DFT results

| Compound | Symmetry | Case | Theory | Remark | Result | measured |
|---|---|---|---|---|---|---|
| HfZrTiTeS5 | #1 | - | HSE06+D3(BJ) | - | ΔHf -1.6 eV per atom | - |
| Cr2O | #164 | - | HISS | not the ground state; doubtful | calculated E_gap 0.0 eV | - |
| Ba6HfO8 | Fm-3m | at 2 GPa | r2SCAN | without LO-TO splitting | highest-frequency Γ mode without LO–TO splitting 563 cm⁻¹ | - |
| MgPb2ZnTe4 | #160 | - | r2SCAN | - | me* 0.51 m_0 | - |
| B-type Sc2O3 | C2/m | +1.5% uniaxial strain along [001], other dimensions held | HSE06 | - | calculated E_gap 5.2 eV | unstrained Sc2O3 (Ia-3): band gap 6.0 eV (approximate) |
| In2Al5As4P3 | #160 | (0001) plane strained biaxially by +0.5% | PBE0+SOC | - | calculated E_gap 2.2 eV | - |
| SnPbGe2 | #26 | (001) plane strained biaxially by -0.8% | r2SCAN+rVV10 | - | electronic DOS in a window of about ±0.2 eV centered on the Fermi energy 0.070 states/eV per atom; total energy per atom referenced to zero strain 1.433 meV/atom; average in-plane stress (tensile positive) -0.962 GPa | - |
| Sc2Zr3Zn2 | #160 | - | PET-MAD-S 1.6 (machine-learned potential) | - | lowest zone-centre optic mode frequency (negative when imaginary) 74.76 cm⁻¹ | - |
| mercury difluoride (HgF2) | #62 | +3% strain applied along the [100] axis | HSE06 | without LO-TO splitting | highest-frequency Γ mode without LO–TO splitting 375 cm⁻¹ | - |
| LuScB2O6 | #148 | - | PBEsol | - | volume 11 Å³/atom | - |
| InAl2P2As | #119 | (110) plane strained biaxially by -3% | GFN1-xTB (tight binding) | - | volume 22 Å³/atom | - |
| NaAuTe | #216 | - | PBEsol | - | volume 24 Å³/atom | NaAuTe (P63/mmc): volume 25.54 Å³/atom (diffraction) |
| V3Mn | #123 | - | PBEsol | without LO-TO splitting | highest-frequency Γ mode without LO–TO splitting 337 cm⁻¹ | - |
| ZrAgZn2 | #225 | - | optB88-vdW | - | ΔHf -0.2 eV per atom | - |
| Mg4SSe3 | Pm-3m | at 6 GPa | r2SCAN | - | lattice parameter along the a axis 5.269 Å; density ρ 4.157 g/cm³; average nearest-neighbour interatomic distance 2.635 Å; distance from sulfur to the closest atom in its first coordination shell 2.635 Å; maximum first-shell S–neighbour separation r_max 2.635 Å; change in cell volume -7.109 % | - |
| AgCr2BiBr8 | #97 | - | EV93 | not the ground state | maximum site-projected spin moment 3.704 μ_B | - |